Calculated properties

HSE06 gives ilmenite NiTiO3 (R-3) a highest Γ phonon frequency (with NAC) of 794 cm-1.
HSEsol predicts that 3R-copper(I) aluminate has an a-axis length of 2.834 Å and a c of 16.792 Å. Measurements on CuAlO2 (R-3m) find a = 2.86, c = 16.95 Å (delafossite).
CAM-B3LYP gives orthorhombic SrMgSnSe₄ (Fdd2, No. 43) (on the r2SCAN+rVV10 structure) a calculated E_gap of 5.43 eV. Measurements on SrMgSnSe4 (orthorhombic) find a band gap of 1.8 eV.
PBEsol predicts that Mn15Si26 (I-42d) has an a-axis length of 5.440 Å and a c of 64.439 Å. In experiments on Mn15Si26 (I-42d), a = 5.525 Å (298 K).
rVV10, Reuss's bound, as under hydrostatic pressure gives 3R-copper(I) chromite a B0 of 136 GPa. Measurements on CuCrO2 (R-3m) find a bulk modulus of 156 GPa (3-layer polytype, powder, synchrotron XRD in diamond anvil cell).
PBEsol gives hexagonal BiTeCl (bismuth telluride chloride) (P6₃mc, No. 186) a volume of 32.8 Å3/atom.
r2SCAN+U gives inverse spinel copper(II) ferrite (Imma, No. 74) a formation energy of -1.41 eV atom⁻¹. In the lab, CuFe2O4 (phase not stated) shows a formation enthalpy of -231.35 kcal/mol, or -1.4332 eV/atom (298 K).
BLYP gives orthorhombic PrLuSe₃ (Cmcm, No. 63) a formation energy of -1.90 eV atom⁻¹.
r2SCAN0 gives AuTeI (P21/c) a formation energy of -0.19 eV atom⁻¹.
r²SCAN gives monoclinic Li₂SO₄·H₂O (P2₁, No. 4) (remark: of the electrons alone, at long wavelengths) a birefringence δ of 0.0309. In experiments on it, the size of the birefringence is 0.025 (single crystal, at 532 nm).
HSEsol predicts that GaP (gallium(III) phosphide) has a rigidity modulus μ of the isotropic aggregate of 58.6 GPa, an orientation-averaged Young's modulus of 145 GPa, a polycrystalline Poisson's ratio ν of 0.239, a second-order elastic constant C11 of 148 GPa, a second-order elastic constant C12 of 65.2 GPa and a second-order elastic constant C13 of 65.2 GPa. Experiment gives GaP (F-43m) a shear modulus of 56.5 GPa, a Young's modulus of 140 GPa, a Poisson's ratio of 0.31 (single crystal), a C11 of 141 GPa and a C12 of 62.53 GPa (single crystal, 300 K).
r²SCAN predicts that cubic Laves phase NbCr₂ has a rigidity modulus μ of the isotropic aggregate of 64.1 GPa, an orientation-averaged Young's modulus of 177 GPa, a polycrystalline Poisson's ratio ν of 0.379, a second-order elastic constant C11 of 312 GPa, a second-order elastic constant C12 of 209 GPa and a second-order elastic constant C13 of 209 GPa. In the lab, it shows a shear modulus of 79.6 GPa (experiment quoted from Chu et al. 1995), a Young's modulus of 220 GPa (Laves) and a Poisson's ratio of 0.34 (experiment quoted from Chu et al. 1995).